Calculations on cubic ZrC with LDA yield a volume of 12.4 Å3/atom. Experimentally, ZrC (Fm-3m) has a volume of 12.98 Å³/atom (298 K, diffraction). Calculations on rocksalt HfC with PBE yield a volume of 12.6 Å3/atom. Calculations on ordered Nb₀.₅Ta₀.₅Mo (Cmmm) with LDA yield a volume of 15.9 Å3/atom. Calculations on ordered In₀.₅Al₀.₅N (R3m) with PBE+D2 yield a calculated direct band gap of 0.561 eV. In experiments on In0.5Al0.5N (alloy, wurtzite, P63mc), the optical gap is 2.56 eV (film, sputtered on sapphire, degenerate n-type 10^20-10^21 cm-3, Burstein-Moss shifted).